First-principles data

When CsInW2O8 (cesium indium tungsten oxide) (No. 164) is calculated with r2SCAN meta-GGA, the volume is 20 Å³/atom.
We ran PET-OMAD-S (machine-learned potential) on ordered CuIn0.5Ga0.5SeTe (No. 5) (under biaxial strain of +1.5% in the (001) plane) and found that its volume is 26 Å³/atom.
When ScInAl2N4 (C2/m) (at 4 GPa) is calculated with r2SCAN meta-GGA, the volume is 10 Å³/atom.
We ran r2SCAN meta-GGA on ordered Ga0.5Al0.5P0.5Sb0.5 (No. 17) and found that its volume is 24 Å³/atom.
We ran PET-MAD-S 1.6 (machine-learned potential) on SrZn2InGa intermetallic (No. 107) and found that its volume is 22 Å³/atom.
When VWP2 (vanadium tungsten phosphide) (No. 164) is calculated with r2SCAN meta-GGA, the volume is 14 Å³/atom.
We ran GFN1-xTB (tight binding) on cooperite (PtS) (at 3 gigapascals) (remark: doubtful: it relaxed to a cell whose proportions differ from the given one's by over 8%) and found that its volume is 18 Å³/atom. In experiments on PtS (P42/mmc) at ambient pressure, the volume is 18.36 Å³/atom (diffraction).
When ordered In0.2Ga0.2Al0.6Sb (No. 44) is calculated with r2SCAN meta-GGA, the volume is 30 Å³/atom.
When Lu4O (lutetium oxide) (No. 221) is calculated with DFT-LDA, the volume is 20 Å³/atom.
We ran GFN1-xTB (tight binding) on ordered In0.25Al0.75P (No. 6) and found that its volume is 23 Å³/atom.
We ran SCC-DFTB (tight binding) on cubic diamond (C) (under uniaxial strain of -2.4% in the [111] direction) and found that its volume is 6 Å³/atom. In the lab, unstrained C (Fd-3m) shows a volume of 5.67 Å³/atom (293 K, diffraction).
When TiCu2Zn intermetallic (No. 225) is calculated with revTPSS, the volume is 13 Å³/atom.
We ran r2SCAN-L on InAl4As2Sb3 (Cm) and found that its volume is 28 Å³/atom.
We ran r2SCAN50 on MgZn2As2 (magnesium zinc arsenide) (No. 164) and found that its volume is 19 Å³/atom.
We ran r2SCAN+SOC on ZrIr intermetallic (No. 63) and found that its volume is 18 Å³/atom. In experiments on ZrIr (Pm-3m), the volume is 18.26 Å³/atom (diffraction).
We ran BLYP on Ti2N (titanium nitride) (No. 166) and found that its volume is 13 Å³/atom. In the lab, Ti2N (I41/amd) shows a volume of 12.58 Å³/atom (diffraction).